Compound & Space group & Method & Calculated energy gap [eV] & experimental value \\
\hline
Bi2Ca2O7 & Imma & G0W0 with spin-orbit coupling & 2.18 & - \\
GeNa2O24P6Sb2Sr & C2/c & hybrid DFT (HSE06) & 5.12 & - \\
dibarium germanate & C2/m & hybrid DFT (HSE06) & 5.50 & - \\
O11S2Si6 & C2 & HSEsol & 3.36 & - \\
Ba3F3N & P2_1/m & r²SCANh & 2.17 & - \\
KNa2Cu2AgP2 & P-3m1 & DD-r²SCANH with spin-orbit coupling & 1.19 & - \\
BaZrP2 & I4/mcm & hybrid DFT (HSE06) & 0.87 & - \\
chalcopyrite LiGaTe2 & I-42d & DD-r²SCANH with spin-orbit coupling & 2.57 & band gap = 2.41 eV (chalcopyrite, single crystal, 298 K) \\
ordered MgSn0.5Si0.5P2 & I-4 & hybrid DFT (HSE06) & 2.33 & - \\
CoMnO6SbSc & R3 & DFT (r2SCAN) & 1.31 & - \\
Pd7Te3 & C2/m & DFT (r2SCAN) & 0.00 & - \\
ZnAl2SeS3 & Pnma & r²SCAN+rVV10 & 2.68 & - \\
LiAg16Hg6RuSi8O32 & P1 & hybrid DFT (HSE06) & 1.55 & - \\
nickel monophosphide & Cmcm & DFT (r2SCAN) & 0.00 & - \\
CuGaSeTe & I2_12_12_1 & HSE06 with spin-orbit coupling & 1.16 & CuGaSeTe (I-42d): band gap = 1.4 eV (film, optical transmittance and reflectance) \\
C16Ca4GaHg2K & P3m1 & r²SCAN+rVV10 & 0.00 & - \\
BiLuO4 & P2_1/c & HSE06+D3 & 2.44 & - \\
Ba4P2S & Pnma & r²SCAN+rVV10 & 1.21 & - \\
H2O3Zr & P2_1/c & DFT (r2SCAN) & 4.83 & - \\
PbNbF6 & R-3m & hybrid DFT (HSE06) & 2.23 & - \\
OPt2S & P-4m2 & hybrid DFT (HSE06) & 1.37 & - \\
AgO12Pb4V3 & P6_3 & hybrid DFT (HSE06) & 4.04 & - \\
H3LiO6Sn2 & Cm & hybrid DFT (HSE06) & 4.74 & - \\
B2Bi24O39 & R3 & hybrid DFT (HSE06) & 3.42 & - \\